Computed values

TiCuW2 (R3m) by PBEsol → D_calc 13.16 g/cm3, mean distance to the closest neighbouring atom 2.728 Å, lattice constant a 2.728 Å, c-axis length 28.15 Å, mean bond length between the W site and its 12 nearest neighbours 2.799 Å
GaAlNAs (Pmm2) by PBE → D_calc 4.648 g/cm3, mean distance to the closest neighbouring atom 2.116 Å, lattice constant a 3.531 Å, unit-cell edge length b 3.676 Å, c-axis length 5.108 Å, mean bond length between the As site and its 4 nearest neighbours 2.400 Å
tantalum(III) nitride (#194) by PBEsol → D_calc 15.29 g/cm3, mean distance to the closest neighbouring atom 2.220 Å, lattice constant a 2.888 Å, c-axis length 5.860 Å, closest interatomic contact involving tantalum 2.220 Å; vs expt.: a = 3.048, c = 4.918 Å (diffraction); TaN (ε, hexagonal B35): density 14.3 g/cm³
Pt₃In₅Al (#156) by PBEsol → D_calc 10.54 g/cm3, mean distance to the closest neighbouring atom 2.690 Å
Cd₂HgSe₃ (#119) by PBEsol → D_calc 6.431 g/cm3, mean distance to the closest neighbouring atom 2.642 Å, lattice constant a 4.327 Å, c-axis length 18.27 Å, mean bond length between the Se site and its 4 nearest neighbours 2.645 Å
AuInBr₄ (#156) by PBE+D3(BJ) → D_calc 6.266 g/cm3, mean distance to the closest neighbouring atom 2.827 Å, lattice constant a 4.067 Å, c-axis length 11.68 Å, mean bond length between the Au site and its 6 nearest neighbours 2.771 Å
LiPd₂Zn (#225) by PBE → D_calc 8.534 g/cm3, mean distance to the closest neighbouring atom 2.622 Å, lattice constant a 6.055 Å, mean bond length between the Zn site and its 8 nearest neighbours 2.622 Å
FeB-type HfSi (Pnma) by LDA → D_calc 10.47 g/cm3, mean distance to the closest neighbouring atom 2.552 Å, lattice constant a 6.785 Å, unit-cell edge length b 3.733 Å, c-axis length 5.171 Å, mean bond length between the Hf site and its 7 nearest neighbours 2.716 Å; vs expt.: density 10.28 g/cm³ (X-ray), a = 6.889, b = 3.772, c = 5.223 Å (diffraction, on the paper's own axes)
Sr₂Ni₅Cd₅ (#187) by PBE → D_calc 7.124 g/cm3, mean distance to the closest neighbouring atom 2.689 Å, lattice constant a 5.713 Å, c-axis length 8.500 Å, first-shell ⟨d⟩ at the Ni site 2.665 Å
TiIrBr₆ (#15) by PBE+D3(BJ) → D_calc 5.644 g/cm3, mean distance to the closest neighbouring atom 2.503 Å, lattice constant a 12.46 Å, unit-cell edge length b 10.90 Å, c-axis length 6.329 Å, β (conventional cell) 99.75 °
cubic perovskite KNiF3 (Pm-3m), +3% biaxial strain in the (001) plane by PBE → D_calc 3.685 g/cm3, mean distance to the closest neighbouring atom 2.212 Å, minimum first-shell distance around K 2.890 Å, largest K–ligand distance in the first coordination shell 2.957 Å, lattice strain perpendicular to the (001) planes -1.719 %; vs expt.: unstrained KNiF3 (cubic perovskite, Pm-3m): density 3.986 g/cm³ (298 K, X-ray density)
MnRu₂Co (#44) by PBE → D_calc 10.21 g/cm3, mean distance to the closest neighbouring atom 2.475 Å, lattice constant a 2.924 Å, unit-cell edge length b 4.196 Å, c-axis length 8.377 Å, mean bond length between the Ru site and its 8 nearest neighbours 2.595 Å